potassium peroxodicarbonate (R-3c) was studied in HISS (remark: without LO-TO splitting), where its ω_max(Γ) equals 1491 1/cm.
VZrTi2Ge2 (P-4m2) ((001) in-plane biaxial strain of -1.5%, no out-of-plane cell relaxation) was studied in HSEsol (remark: without LO-TO splitting), where its ω_max(Γ) equals 363 1/cm.
Within DFT (r2SCAN), Mg5S2Te3 (I-4m2) (remark: without LO-TO splitting) is found to have an ω_max(Γ) of 329 1/cm.
Bi2BaO4 (C2/m) (at a pressure of 3 GPa) was studied in MACE-MPA-0+D3(BJ) (machine-learned potential) (remark: without LO-TO splitting), where its ω_max(Γ) equals 643 1/cm.
Within DFT (PBEsol), Zn3Mg2O5 (I-4m2) (-2% (001) biaxial strain) (remark: without LO-TO splitting) is found to have an ω_max(Γ) of 632 1/cm.
Within DFT (PBEsol), MgAg2SiSe4 (I-42m) (+3% uniaxial strain along [001]) (remark: without LO-TO splitting) is found to have an ω_max(Γ) of 406 1/cm.
CrTiCoSi (F-43m) was studied in DFT (r2SCAN) (remark: doubtful: the run may have ended in a false, metastable or unconverged electronic or spin state; without LO-TO splitting), where its ω_max(Γ) equals 314 1/cm.
AlLiNa2I4 (I4/mmm) was studied in WC (remark: without LO-TO splitting), where its ω_max(Γ) equals 218 1/cm.
Within DFT (PBEsol), SnNi4Y (Cmmm) (remark: without LO-TO splitting) is found to have an ω_max(Γ) of 319 1/cm.
Within DFT (r2SCAN), CoRh2Ni (I-4m2) (on the lattice of CoRh2Pt) (remark: without LO-TO splitting) is found to have an ω_max(Γ) of 192 1/cm.
Within DFT (PBEsol), InLiCs2Cl6 (P-3m1) (+0.75% uniaxial deformation along [1-100]) (remark: without LO-TO splitting) is found to have an ω_max(Γ) of 341 1/cm. Measurements on unstrained InLiCs2Cl6 (R-3m) find a highest zone-centre phonon of 321 cm⁻¹ (powder, Raman).
HgCd3S2Te2 (R3m) was studied in DFT (PBEsol) (remark: without LO-TO splitting), where its ω_max(Γ) equals 273 1/cm.
Within r²SCAN+D3(BJ), selenious anhydride (Pmc2_1) (+3% uniaxial deformation along [010]) (remark: without LO-TO splitting) is found to have an ω_max(Γ) of 931 1/cm.
Within DFT (PBEsol), Au2CuSiTe4 (I-4) (remark: without LO-TO splitting) is found to have an ω_max(Γ) of 319 1/cm.
Within DFT (r2SCAN), NiZn2 (P-3m1) (remark: without LO-TO splitting) is found to have an ω_max(Γ) of 248 1/cm.
CdPbSe2 (Pmc2_1) was studied in PET-OMat-S (machine-learned potential) (remark: without LO-TO splitting), where its ω_max(Γ) equals 178 1/cm.